Calculated properties

In the lab, TiO2 (Pnma) shows a volume of 11.43 Å³/atom (diffraction). ramsdellite TiO2 [Pnma] (no spin) was studied in r²SCAN, where its mean atomic volume equals 11.3 Å^3/atom.
In the lab, YTe (Fm-3m) shows a volume of 28.57 Å³/atom (diffraction). Within r2SCAN+rVV10, rock-salt YTe [Fm-3m] is found to have a mean atomic volume of 29.0 Å^3/atom.